Simulation summary

| Formula | Space group | System | Method | Remark | Result | lab value |
|---|---|---|---|---|---|---|
| cubic manganese hexafluorozirconate | - | +0.5% (001) biaxial strain | PBE0 | without LO-TO splitting | top zone-centre optical mode 637 cm^-1 | - |
| silicon(IV) oxide (SiO2) | I-42d | - | SCAN+rVV10 | - | cell volume per atom 14.6 Å³ per atom | SiO2 (P3221): volume 12.55 Å³/atom (diffraction) |
| Sb2Se2Te | R3m | -1.2% uniaxial strain along [1-100] | r2SCAN+D3(BJ) | - | strain energy per atom 0.894 meV atom⁻¹; σ_uniaxial (tensile > 0) -0.823 GPa | - |
| HfCoZn | Cmcm | - | r²SCAN | - | maximum first-shell bond length around zinc 2.513 Å | - |